| Formula | Space group | Case | experiment | Method | Ionisation energy [eV] |
|---|---|---|---|---|---|
| GeSiN$_{2}$O | P2$_{1}$ | (001) slab, 9.6 Å film | - | PBEsol | 6.52 |
| Sb$_{2}$Se$_{3}$ | Pnma | 2D sheet, 2 layers | Sb2Se3 (orthorhombic, Pbnm setting, Pnma): ionisation energy 5.13 eV ((100) face, XPS valence band edge and secondary electron cut-off) | HSE06@PBE | 5.24 |
| In$_{4}$NP$_{3}$ | R3m | (11$\bar{2}$0) slab, 6.1 Å film | - | r2SCAN | 5.27 |
| AlInO$_{3}$ | C2/m | (100) slab, 12.8 Å film | - | PBEsol+D3(BJ) | 6.70 |